Simulation summary

tetragonal silver aluminum telluride (space group No. 122), at 3 GPa by HSE06 hybrid DFT -> lattice constant a 6.265 Å, lattice constant c 11.85 Å, density 5.571 g/cm³, mean distance to the nearest neighbour 2.628 Å, shortest distance from Al to its first shell of neighbours 2.589 Å, longest distance from Al to its first shell of neighbours 2.589 Å [experimental value: AgAlTe2 (chalcopyrite, I-42d) at ambient pressure: a = 6.309, c = 11.85 Å (298 K)]
orthorhombic intermetallic Ni₅Al₃ (space group No. 65) by PET-OMat-S (machine-learned potential) -> formation energy -0.57 eV per atom
indium monotelluride, two-dimensional structure by GGA-PBEsol (remark: without LO-TO splitting) -> highest zone-center phonon frequency 204 cm⁻¹
cubic indium arsenide (space group No. 205) by DFT-LDA -> volume 25.1 Å³ per atom [experimental value: InAs (F-43m): volume 27.79 Å³/atom (diffraction)]
tetragonal N₃Nb₄, +2.25% shear strain between [001] and [100] by GGA-PBEsol -> density of states within about 0.2 eV of the Fermi level 0.402 states/eV per atom, energy relative to the unstrained cell 1.791 meV/atom, shear stress 2.231 GPa
monoclinic ordered TiSe₀.₂₅Te₁.₇₅ (space group No. 6), on the lattice of Mo4SeTe7 by rev-vdW-DF2 -> density of states within about 0.4 eV of the Fermi level 0.818 states/eV per atom
tetragonal ordered Ba₀.₅Sr₀.₅TiO₃ (space group No. 123) by GGA-PBEsol -> mean electron effective mass 0.55 electron masses
Hf2ZrNbS8 (space group P3m1), -0.8% uniaxial strain along [1-100] by optB88-vdW -> calculated band gap 0.00 eV
Zn2Si2P3Sb (space group C2), on the lattice of Zn2Si2As3Sb by mTASK (remark: doubtful) -> mean electron effective mass 0.28 electron masses
cubic Nb₃Se (niobium selenide) (space group No. 223) by AM05 -> volume 16.7 Å³ per atom
tetragonal intermetallic Pt₃PdIn₂ (space group No. 123) by PET-MAD-S 1.6 (machine-learned potential) -> volume 16.7 Å³ per atom
Ga3BN2P2 (space group Pm) by GGA-PBEsol -> mean distance from the P site to its first shell of neighbours 2.726 Å
Ag2Co5Cu (space group Cmmm) by GGA-PBEsol (remark: without LO-TO splitting) -> highest zone-center phonon frequency 278 cm⁻¹
tetragonal intermetallic Mg₄CoCu₃ (space group No. 123) by DFT-LDA (remark: doubtful: it includes the strain energy of another functional's geometry) -> formation energy 0.02 eV per atom
tetragonal Br₂I₄K₂Zr (space group No. 87) by SevenNet-0 (machine-learned potential) -> formation energy -1.47 eV per atom
tetragonal lead hafnate (space group No. 99) by HSE06@PBE -> calculated smallest direct gap 3.690 eV [experimental value: PbHfO3 (perovskite, Pbam): band gap 3.4 eV (optical measurement)]
rhombohedral LaAlS₃ (lanthanum aluminum sulfide) (space group No. 167), -1.5% uniaxial strain along [1-100] by r2SCAN meta-GGA -> energy relative to the unstrained cell 1.085 meV/atom, uniaxial stress, positive in tension -1.152 GPa
fluorite-type nickel disilicide, +1.5% biaxial strain in the (001) plane by GFN1-xTB (tight binding) -> lowest optical phonon at the zone centre (negative if imaginary) 163.2 cm⁻¹
cubic intermetallic NaBaZnBi (space group No. 216), on the lattice of NaBaHgBi by HSE06 hybrid DFT -> calculated band gap 0.95 eV
hexagonal tin (space group No. 194) by r2SCAN meta-GGA -> mean distance to the nearest neighbour 2.838 Å, lattice constant a 4.635 Å, lattice constant c 15.20 Å, mean distance from the Sn site to its 4 nearest neighbours 2.842 Å
BaSrNH (space group P63mc) by DFT-LDA -> volume 20.4 Å³ per atom
Zn3STe2 (space group C222) by GGA-PBEsol -> transverse speed of sound in a polycrystal 2.292 km/s, elastic Debye temperature 269.8 K
tetragonal Au₂CuSb (gold copper antimonide) (space group No. 123) by r2SCAN meta-GGA -> volume 18.3 Å³ per atom
orthorhombic intermetallic TiNiPtCu (space group No. 47), at 6 GPa by HSE12s -> volume 12.7 Å³ per atom